Computed values

YInSc2N4 [R-3m, #166]
functional: GGA-PBEsol
B0: 191 GPa

C54 TiSi2 [Fddd]
functional: GGA-PBEsol
B0: 153 GPa
lab value: bulk modulus = 148.9 GPa (single crystal, Hill average of Nakamura's measured elastic constants)

NbTaGe [P3m1, #156]
functional: GGA-PBEsol
B0: 169 GPa

AlB2-type HfB2 [P6/mmm, #191]
functional: GGA-PBEsol
B0: 266 GPa
lab value: bulk modulus = 282 GPa (powder, radial X-ray diffraction under pressure)

ScB2C2 [P4/mbm, #127]
functional: LDA
B0: 206 GPa

IrCu [P4/mmm, #123]
functional: LDA
B0: 279 GPa

Al2GaP2As [I-4m2, #119]
functional: GGA-PBEsol
B0: 81 GPa

antifluorite Mg2Ge
functional: PET-OMAD-S (machine-learned potential)
B0: 49 GPa
lab value: bulk modulus = 54.6 GPa (single crystal, from measured single-crystal elastic constants)

TiNbC [R3m]
functional: GGA-PBEsol
B0: 184 GPa

half-Heusler PtHfGe, (110)-plane biaxial strain: +2%
functional: GGA-PBEsol
B0: 148 GPa

dhcp Au
functional: r²SCAN
B0: 153 GPa
lab value: Au (Fm-3m): bulk modulus = 173.2 GPa (300 K)

delafossite AlCuO2 [R-3m, #166], external pressure of 2 GPa
functional: PET-OMAD-S (machine-learned potential)
B0: 189 GPa
lab value: AlCuO2 (R-3m): bulk modulus = 200 GPa (high-pressure X-ray diffraction)